Calculated properties

- rhombohedral Ga₂In₃AsSb₄ [R3m, rhombohedral], under biaxial strain of +1% in the (0001) plane, other dimensions fixed: DFT (r2SCAN) density of states within about 0.2 eV of the Fermi level 0.030 states/eV per atom, energy relative to the unstrained cell 2.172 meV/atom, mean in-plane stress, positive in tension 1.130 GPa
- BaIrPb [P4/nmm]: SCAN density of states within about 0.2 eV of the Fermi level 0.653 states/eV per atom
- monoclinic NiPdCo₄ [Cm, monoclinic]: mBEEF density of states within about 0.2 eV of the Fermi level 0.741 states/eV per atom, spin polarisation near the Fermi level -63.97 %, largest spin moment on one atom 1.938 μB
- monoclinic In₃AsS₃ [Cm, monoclinic]: v2-sregTM (remark: doubtful) hole mass (harmonic mean over directions) 0.719 m_e
- SrBiFeNbO6 [R3]: hybrid DFT (HSE06) formation energy -2.23 eV/atom
- orthorhombic Co₂CrB₄ [Immm, orthorhombic]: hybrid DFT (HSE06) formation energy -0.10 eV/atom
- tetragonal Au₄Pt₂Ca [I4/mmm, tetragonal], uniaxial [110] strain of +2.4%: DFT-PBEsol volume 18.3 Å³/atom
- tetragonal V₃B₂ [P4/mbm, tetragonal], (001) plane strained biaxially by +0.8%: SevenNet-l3i5 (machine-learned potential) volume 10.0 Å³/atom; vs experimental value: unstrained V3B2 (P4/mbm): volume 10.02 Å³/atom (diffraction)